[GGA-PBE] wurtzite zinc selenide, (0001) biaxial strain, ε = +2%: volume = 24 Å³ per atom [observed: unstrained ZnSe (P63mc): volume = 22.39 Å³/atom (diffraction)]
[GGA-PBE] GdYSb2 (R-3m): formation energy per atom = -1.2 eV per atom
[HSE06@PBE] zinc-blende InP (F-43m): calculated energy band gap = 1.3 eV [observed: band gap = 1.35 eV (cubic (-43m))]
[HSE06@PBE] Sn2GeSiO6 (R3): calculated smallest direct gap = 3.928 eV
[vdW-DF-cx] B2 AlRu (Pm3̄m): average DOS within approximately ±0.2 eV of the Fermi level = 0.798 states/eV per atom, avg. Fermi velocity v_F = 5.534 10⁵ m/s
[r²SCAN] orthorhombic KFe₃F₁₀ (Pma2): maximum site-projected spin moment = 4.270 Bohr magnetons
[LDA] orthorhombic ordered Sn₀.₅Si₀.₅O₂ (Cmmm): minimum optical phonon frequency ω_min at the Γ point (imaginary modes negative) = 135.1 cm^-1
[TPSS] trigonal Sn₂GeGa₅ (P3m1) (remark: doubtful: it includes the strain energy of another functional's geometry): formation energy per atom = 0.1 eV per atom
[r²SCAN] δ-tungsten mononitride (P6̄m2), (0001) biaxial strain, ε = -1.5%: volume = 10 Å³ per atom [observed: unstrained WN (P-6m2): volume = 10.23 Å³/atom (diffraction)]
[LDA] hexagonal Ge₃Hf₃N₈ (P6̄): reciprocal of the direction-averaged inverse hole effective mass = 1.282 mₑ
[MACE-MPA-0 (machine-learned potential)] rhombohedral ordered Ge₀.₈Sn₀.₂Se (R3̄m): bulk modulus = 59 GPa
[GGA-PBEsol] rhombohedral LiSbF₆ (lithium hexafluoroantimonate) (R3̄) (remark: without LO-TO splitting): top zone-centre optical mode = 662 cm^-1
[GGA-PBEsol] tetragonal MoZrCN (P4/mmm): theoretical density = 8.016 g/cm^3, nearest-neighbor distance averaged over all atoms = 2.205 Å, lattice parameter a = 3.118 Å, unit cell dimension c = 4.542 Å, mean distance d_avg of the 6 nearest atoms from the Mo site = 2.227 Å
[CHGNet 0.3.0+D3(BJ) (machine-learned potential)] Sr2HfTiO6 (P4/mmm), +1.5% uniaxial strain along [100]: volume = 13 Å³ per atom
[HSE06+D3(BJ)] orthorhombic Na₄SeSO₈ (F222): calculated smallest direct gap = 5.954 eV
[GGA-PBEsol] rhombohedral SrTiNi₂Bi₂ (R3m), (0001) biaxial strain, ε = -0.8%: volume = 22 Å³ per atom
[GGA-PBEsol] orthorhombic ZrTiGe₂Si₂ (F222): calculated energy band gap = 0.0 eV
[GGA-PBEsol] trigonal GeSi₂ (P3̄m1), (0001) biaxial strain, ε = -2.4%: lattice parameter a = 3.808 Å, unit cell dimension c = 9.663 Å, theoretical density = 3.526 g/cm^3, nearest-neighbor distance averaged over all atoms = 2.353 Å, min. Ge–1NN distance = 2.383 Å, distance from germanium to the furthest atom in its first coordination sphere = 2.397 Å
[WC] YSc3AlN5 (R3m) (remark: doubtful: the gap is so narrow that the bands may be crossed or inverted): calculated smallest direct gap = 1.021 eV
[GGA-PBE] monoclinic ZrNbRe₂ (C2/m) (remark: doubtful: it includes the strain energy of another functional's geometry): formation energy per atom = -0.1 eV per atom
[LDA] SnSi3 (R3): calculated smallest direct gap = 0.463 eV
[PET-OMat-S (machine-learned potential)] monoclinic Sc₂Ga₃BN₆ (Cm) (remark: without LO-TO splitting): top zone-centre optical mode = 977 cm^-1
[PBEsol+D3(BJ)] orthorhombic AuCu₃O₈ (Amm2): calculated energy band gap = 0.0 eV
[r²SCAN] rhombohedral Mn₂PBr (R3̄m) (remark: not the ground state): average DOS within approximately ±0.2 eV of the Fermi level = 0.487 states/eV per atom, avg. Fermi velocity v_F = 3.573 10⁵ m/s, spin polarisation in the vicinity of the Fermi level = 23.87 %, maximum site-projected spin moment = 3.186 Bohr magnetons